Simulation summary

crystal & symmetry & case & functional & remark & result & experiment \\
\hline
rhombohedral CaGa2SnO6 & No. 148 & under 3 GPa pressure & r²SCAN & - & lattice constant a 5.189 Å; lattice constant c 16.36 Å; density 5.149 g/cm³; mean distance to the nearest neighbour 1.985 Å & - \\
trigonal Ga3AlP3Sb & No. 156 & under biaxial strain of +3% in the (10-10) plane & PBEsol & - & energy relative to the unstrained cell 17.13 meV/atom; mean in-plane stress, positive in tension 4.179 GPa & - \\
Sr2ZnN2 & I4/mmm & +1% biaxial strain in the (100) plane & LDA & doubtful & hole mass (harmonic mean over directions) 0.688 m_e & - \\
hexagonal LaGa2 & No. 191 & - & PBEsol & - & volume 23.3 Å³/atom & volume 23.71 Å³/atom (diffraction) \\
rhombohedral ZrTi6N7 & No. 166 & -0.75% uniaxial deformation along [1-100] & PBE & - & lattice constant c 52.28 Å; density 5.705 g/cm³; mean distance to the nearest neighbour 2.131 Å; shortest distance from Zr to its first shell of neighbours 2.252 Å; longest distance from Zr to its first shell of neighbours 2.256 Å; mean transverse strain 0.190 % & - \\
monoclinic TiGe2O6 & No. 5 & - & PBEsol & - & mean electron mass 1.30 m_e & - \\
orthorhombic MoO2 (molybdenum dioxide) & No. 60 & under 5 GPa pressure & LDA & - & density of states within about 0.4 eV of the Fermi level 0.387 states/eV per atom & - \\
rhombohedral InGaNAs & No. 160 & - & PBEsol & - & density of states within about 0.2 eV of the Fermi level 0.327 states/eV per atom & - \\
cubic FeGa4 & No. 229 & - & MACE-MPA-0 (machine-learned potential) & - & bulk modulus 92 GPa & - \\
hexagonal Cu6Ir3Pt & No. 187 & under 6 GPa pressure & PBE+D3(BJ)-ATM & - & computed band gap 0.00 eV & - \\
orthorhombic K2MnPI & No. 46 & - & PBE & not the ground state & volume 34.5 Å³/atom & - \\
γ-germanium nitride & - & - & LDA & - & energy of formation -0.31 eV/atom & Ge3N4 (phase not stated): formation enthalpy -15.7 kcal/mol (298 K) \\
HfZrS4 & - & sheet, biaxial in-plane strain ε = -1% & PBEsol & - & ionization energy 6.26 eV & - \\
trigonal GeSi2 & No. 156 & - & PW91 & - & mean electron mass 0.28 m_e & - \\
cubic Li2CdPb & No. 225 & - & r²SCAN & - & volume 19.8 Å³/atom & volume 18.71 Å³/atom (diffraction) \\
orthorhombic RuNiGeSi & No. 31 & - & vdW-DF2 & doubtful & density of states within about 0.2 eV of the Fermi level 0.107 states/eV per atom & - \\
trigonal RuRhCo8 & No. 156 & +2% uniaxial deformation along [11-20] & PBE & - & net moment 1.29 μB/atom & - \\
MnBr2 (manganese bromide) & - & sheet & PBE & - & lattice constant a 3.886 Å; mean distance to the nearest neighbour 2.704 Å; height between the outermost atoms 3.018 Å; shortest distance from Br to its first shell of neighbours 2.704 Å; longest distance from Br to its first shell of neighbours 2.704 Å & - \\
orthorhombic CdHgMg2Se4 & No. 25 & - & PBEsol+D3 & - & computed smallest direct gap 0.789 eV & - \\
tetragonal Ti2CN & No. 123 & +1.6% uniaxial deformation along [100] & PET-MAD-S 1.6 (machine-learned potential) & - & volume 10.0 Å³/atom & - \\
Y3Sc2BN6 & Cm & - & PBEsol & - & volume 12.7 Å³/atom & - \\
Na2NiO2 & Immm & +3% uniaxial strain along [100], other dimensions held & r²SCAN & - & energy relative to the unstrained cell 8.548 meV/atom; uniaxial stress, positive in tension 7.387 GPa & - \\
orthorhombic SeF4 (selenium tetrafluoride) & No. 19 & - & LDA & doubtful & mean electron mass 2.78 m_e & - \\
tetragonal AgInNb2O7 & No. 119 & under 2.5 GPa pressure & HSE06+D3(BJ)-ATM & - & computed smallest direct gap 0.844 eV & - \\
rhombohedral Zr3Ge3N8 & No. 146 & - & HSE06@PBE & - & computed smallest direct gap 2.368 eV & - \\
Ti2Nb2CN3 & Pmmm & +1% uniaxial strain along [010] & r²SCAN & - & density of states within about 0.2 eV of the Fermi level 0.387 states/eV per atom & - \\
Al3PAs2 & Imm2 & - & GFN1-xTB (tight binding) & - & volume 21.5 Å³/atom & - \\
AlN (aluminum nitride) & - & under 3 GPa pressure & r²SCAN & - & computed band gap 5.02 eV & AlN (wurtzite, P63mc) at ambient pressure: band gap 6.2 eV (300 K, direct) \\
ferroselite (iron diselenide) & - & - & r²SCAN+SOC & - & volume 16.5 Å³/atom & volume 16.61 Å³/atom (diffraction) \\
Hf2TiC3 & P-3m1 & - & PET-MAD-S 1.6 (machine-learned potential) & - & volume 11.8 Å³/atom & - \\
orthorhombic GaAl2BN4 & No. 25 & - & LDA & - & energy of formation -1.27 eV/atom & - \\
orthorhombic BaScInSi2 & No. 65 & under biaxial strain of +2.4% in the (001) plane & PBE & - & volume 25.5 Å³/atom & - \\